Simulation summary

C₃O₈Sn (C2) / BLYP (remark: doubtful: it includes the strain energy of another functional's geometry) / formation enthalpy: -0.94 eV per atom
C₃Ge₄Si₇ (Imm2), 2.5 GPa / PET-OMAD-S (machine-learned potential) / mean atomic volume: 15.5 Å3/atom
Ge₅Si₅Sn₂ (P3m1) / PBE0 (remark: doubtful: the step to a band edge, which was taken from another method's bands, may not hold here) / calculated E_g: 0.73 eV
Cd₅Se₂Te₃ (I-4m2), 2 GPa / DFT-PBEsol / harmonic mean of the directional hole effective masses: 0.159 m_e
AuCuSnBi (P3m1), +2% biaxial strain in the (11-20) plane, other dimensions held / SevenNet-l3i5 (machine-learned potential) / E_strain: 8.598 meV atom⁻¹ / mean biaxial stress (tension positive): 2.857 GPa
AlAs₂In₂P (Cm), uniaxially strained by +0.8% along [010] / vdW-DF / calculated E_g: 1.10 eV
IrRuSi₂ (P2₁) / DFT-PBE / N(E) within ~0.2 eV of E_F: 0.681 states/eV per atom
FeRu (Cmmm), 4 GPa / DFT-PBE / maximum first-shell Fe–neighbour separation r_max: 3.025 Å / volume change: -1.872 %
LuNaO₆Ti₂ (Amm2), 5 GPa / CHGNet 0.3.0 (machine-learned potential) / mean atomic volume: 11.5 Å3/atom
LiZrIr2 (Fm-3m), at 2 GPa / DFT-PBEsol / mean atomic volume: 14.9 Å3/atom
Al₂Se₄Sr (Cccm), with the lattice vectors of SrGa₂Se₄ / HSE06@PBE / calculated E_g: 3.90 eV
Ruddlesden–Popper Ca₃Mn₂O₇ (Cmc2₁) / PBE+U / highest spin moment of any atom: 3.100 μ_B
Ag₄Cd₂InPd (R-3m), 3 GPa / DFT-PBE / lattice parameter along the a axis: 4.675 Å / lattice parameter c: 23.19 Å / volumetric mass density: 9.961 g/cm³ / nearest-neighbor distance averaged over all atoms: 2.826 Å / shortest Ag nearest-neighbour distance: 2.784 Å / maximum first-shell Ag–neighbour separation r_max: 3.361 Å
MoSe₃TaTe (P3m1) / rVV10 / lattice parameter along the a axis: 3.488 Å / lattice parameter c: 13.29 Å / volumetric mass density: 7.604 g/cm³ / nearest-neighbor distance averaged over all atoms: 2.637 Å
Pb₂SeTe (P4/mmm) / DFT-PBE / calculated E_g: 0.24 eV; vs lab value: PbSe0.5Te0.5 (alloy, Fm-3m): band gap = 0.3 eV (300 K, optical gap)
O₆Sn₂TiZr (Pmm2), uniaxially strained by +3% along [001] / optB88-vdW (remark: doubtful) / harmonic mean of the directional hole effective masses: 0.583 m_e
N₂ScY (P3m1), uniaxially strained by +2% along [0001] / PET-MAD-S 1.6 (machine-learned potential) / E_strain: 5.463 meV atom⁻¹ / uniaxial stress (tension positive): 6.705 GPa
Al₂B₂GaN₅ (Cm), uniaxially strained by -1% along [001] / SevenNet-l3i5 (machine-learned potential) / mean atomic volume: 8.8 Å3/atom
AlBa₂O₆Ta (P4/mmm), with the lattice vectors of Sr₂AlTaO₆ / DFT-r2SCAN (remark: doubtful) / electron band mass: 0.42 m_e
orthorhombic BW, uniaxially strained by -0.75% along [001] / DFT-PBE / mean atomic volume: 10.5 Å3/atom; vs lab value: unstrained BW (I41/amd): volume = 10.27 Å³/atom (diffraction)
BiCuGaI (P6₃mc) / PET-OMAD-S (machine-learned potential) / formation enthalpy: 0.21 eV per atom
WMoO5 (Amm2), -1% biaxial strain in the (100) plane / DFT-PBE / N(E) within ~0.2 eV of E_F: 0.334 states/eV per atom / E_strain: 5.212 meV atom⁻¹ / mean biaxial stress (tension positive): -5.936 GPa
IPZn₂ (P3m1) / MACE-MPA-0+D3(BJ) (machine-learned potential) / frequency of the lowest Γ-point optical mode (negative values denote imaginary frequencies): 29.21 1/cm
Fe4CoPt2Ni (Cm), -1.5% biaxial strain in the (001) plane / DFT-PBEsol / maximum first-shell Co–neighbour separation r_max: 2.620 Å / strain component in the direction normal to (001): 1.801 %
Br₄CdZn, 2D form / DFT-HSE06 / calculated E_g: 4.73 eV
AgCsO (I4/mmm), +1% biaxial strain parallel to (001) / DFT-PBE / lattice parameter along the a axis: 10.52 Å / lattice parameter c: 6.251 Å / volumetric mass density: 4.929 g/cm³ / nearest-neighbor distance averaged over all atoms: 2.408 Å / shortest O nearest-neighbour distance: 2.074 Å / maximum first-shell O–neighbour separation r_max: 2.074 Å; vs lab value: unstrained AgCsO (I4/mmm): a = 10.243, c = 6.168 Å (diffraction); unstrained AgCsO (KAgO type, I-4): density = 5.1 g/cm³ (directly measured density)
NaLiTi2O4 (C2/m), +2% biaxial strain in the (001) plane, other dimensions held / DFT-PBEsol / calculated E_g: 0.00 eV
GaIn₂N₆Y₃ (P4mm) / PET-OMAD-S (machine-learned potential) (remark: without LO-TO splitting) / maximum zone-center phonon frequency (no LO-TO splitting): 758 1/cm
NbP₂Ta (Imm2), +4.5% shear deformation between [010] and [100] / PET-OMat-S (machine-learned potential) / E_strain: 18.44 meV atom⁻¹ / stress in shear: 8.068 GPa
AlGaP₂S₆, 2D form / DFT-PBE / conduction band minimum below the vacuum level: 3.67 eV
AgAuPdSn (R-3m) / MACE-MPA-0 (machine-learned potential) (remark: without LO-TO splitting) / maximum zone-center phonon frequency (no LO-TO splitting): 139 1/cm
BIn₅N₆ (Cm) / DFT-HSE06 / calculated E_g: 0.73 eV